First-principles data

Formula  Space group  Case  Theory  Volume [Å³/atom]  expt.
HfTe2  P-3m1  -  PBE+D3(BJ)  28.6  -
CuTlSSe  Pmm2  -  PET-MAD-S 1.6 (machine-learned potential)  23.9  -
Cu6SeTe5  Cm  -  MACE-MPA-0 (machine-learned potential)  24.4  -
GaB3P4  P-43m  -  DFT (PBE)  13.8  -
Ga2PSb  R3m  -2% biaxial strain in the (0001) plane  PET-MAD-S 1.6 (machine-learned potential)  23.7  -
HAuO2  Pnma  at 10 GPa  DFT (PBE)  10.2  -
NbMoO5  I4mm  -  CHGNet 0.3.0 (machine-learned potential)  19.1  -
In6PAs2Sb3  Cm  -1% biaxial strain in the (100) plane  MACE-MPA-0 (machine-learned potential)  26.5  -
Ba2SnTiO6  P4mm  -  SevenNet-0 (machine-learned potential)  14.1  -
GdNi4P2  P42/mnm  -  PBE+U  13.1  -
HfZr2TiS8  I-42m  -  DFT (PBE)  20.5  -
CaTi2Pb2  P4/nmm  -  PET-OMAD-S (machine-learned potential)  25.3  -
Al3PAs2  C222_1  -  PET-OMat-S (machine-learned potential)  22.6  -
Zr3SiO8  Amm2  -  DFT (PBE)  11.3  -
BaSrMgReO6  F-43m  -0.75% uniaxial strain along [001]  PET-OMat-S (machine-learned potential)  13.2  -
ZnGeN2  P3m1  -  MACE-MPA-0 (machine-learned potential)  12.1  ZnGeN2 (Pna21): volume 11.40 Å³/atom (diffraction)
GaP  -  -  r²SCAN+D4  20.0  volume 20.24 Å³/atom (diffraction)
BaSrHfGeO6  F-43m  -  DFT (PBEsol)  12.6  -
ordered Zn0.25Cd0.75Te  P-43m  -  bond-order (force field)  32.3  -
InGa3O6  Cm  -  DFT-LDA  11.2  -
CsLiSnN2  P-4m2  -  PET-OMat-S (machine-learned potential)  19.8  -
Ge2SbGaTe5  P3m1  -3% biaxial strain in the (0001) plane  DFT-LDA  26.2  -
B2NP  P3m1  +0.5% uniaxial strain along [1-100]  GFN1-xTB (tight binding)  9.0  -
Li2BiNbO6  R3  +1.5% uniaxial strain along [0001]  PET-OMat-S (machine-learned potential)  11.6  -
FeGa3  P42/mnm  -1.2% biaxial strain in the (001) plane  r2SCAN meta-GGA  15.3  unstrained FeGa3 (P42/mnm): volume 16.07 Å³/atom (diffraction)
Zr3Ni3Sb4  I-43d  -  r2SCAN meta-GGA  18.8  volume 18.60 Å³/atom (295 K, diffraction)
Ga4AsN3  P-43m  -  SCAN  13.8  -
ordered ZnSe0.5S0.5  P3m1  -2% uniaxial strain along [11-20]  DFT (PBEsol)  20.6  -
EuAgBi  P6_3/mmc  -  DFT (PBEsol)  26.5  volume 27.94 Å³/atom (diffraction)
LaV3O9  P2_1/m  -  PBE+U  13.9  -
CrN  I4/mmm  -  SevenNet-l3i5 (machine-learned potential)  9.0  CrN (Fm-3m): volume 8.92 Å³/atom (diffraction)
TiMo2NbS8  P3m1  -1% uniaxial strain along [1-100]  PBE+D3(BJ)  17.7  -